* InGaN2 (Pmc21, No. 26), neutral Ga vacancy, 32-atom cell: HSE06@PBE (remark: doubtful) calculated largest gap near E_F 0.475 eV; vs measured: In0.5Ga0.5N (alloy, wurtzite, P63mc): band gap = 1.75 eV (film, 295 K, optical absorption)
* InGaSb2 (P3m1), (11-20) surface, 8.9 Å film: HSEsol E_vac − E_VBM 5.19 eV
* HfTiO4 (I-4m2, No. 119): WC volume 12.6 A^3/atom
* InAlN2 (P3m1, No. 156), neutral antisite Al on the In sublattice, 36-atom cell, from the pure elements: DFT-PBEsol ΔE_f -3.23 eV